DFT results

Pt2Pd3Ni3 (Pmmm), on the lattice of Fe2Pd3Ni3; vdW-DF-cx; net magnetic moment μ 0.39 Bohr magnetons per atom
Co<sub>2</sub>NiPd<sub>3</sub> (#156); LDA; net magnetic moment μ 0.87 Bohr magnetons per atom
SrCuMnGe<sub>2</sub> (#119), +1% uniaxial strain along [001]; r2SCAN; net magnetic moment μ 0.80 Bohr magnetons per atom
Nb<sub>2</sub>RuIrO<sub>8</sub> (#44), +1.5% biaxial strain in the (001) plane, other dimensions held; PBEsol; net magnetic moment μ 0.08 Bohr magnetons per atom
Co<sub>3</sub>Si<sub>2</sub> (#166); PBEsol; net magnetic moment μ 0.12 Bohr magnetons per atom
MgAg<sub>2</sub>MoSe<sub>4</sub> (#82); PBEsol+SOC (remark: not the ground state); net magnetic moment μ 0.24 Bohr magnetons per atom
Co<sub>4</sub>Cu (#87); LDA; net magnetic moment μ 1.25 Bohr magnetons per atom
Ta3VMn4Co8 (Pm-3m); PBEsol; net magnetic moment μ 1.44 Bohr magnetons per atom
Ba<sub>2</sub>UCuO<sub>6</sub> (#139); PBEsol; net magnetic moment μ 0.10 Bohr magnetons per atom
GdLiS<sub>2</sub> (#166); PBEsol+U+SOC; net magnetic moment μ 1.74 Bohr magnetons per atom
MnPdS<sub>2</sub> (#166); MVS; net magnetic moment μ 0.74 Bohr magnetons per atom
Ba<sub>2</sub>AgNiSb<sub>2</sub> (#187); PBEsol; net magnetic moment μ 0.04 Bohr magnetons per atom
C15 ZrFe<sub>2</sub>, -0.5% biaxial strain in the (001) plane; AM05; net magnetic moment μ 0.98 Bohr magnetons per atom [lab value: unstrained ZrFe2 (Fd-3m): saturation moment per atom = 1.047 μB (4.2 K, saturation magnetization)]
FeNbF<sub>6</sub> (#225), at 4.5 GPa; PBEsol; net magnetic moment μ 0.38 Bohr magnetons per atom
Os<sub>4</sub>FeGa<sub>5</sub> (#123), +0.8% biaxial strain in the (110) plane; PBEsol; net magnetic moment μ 0.11 Bohr magnetons per atom
CdVO<sub>3</sub> (#140); PBEsol; net magnetic moment μ 0.03 Bohr magnetons per atom [lab value: CdVO3 (Pnma): net moment = 0.2 μB/atom (roughly, at 2 K, by SQUID magnetometry, on a polycrystal)]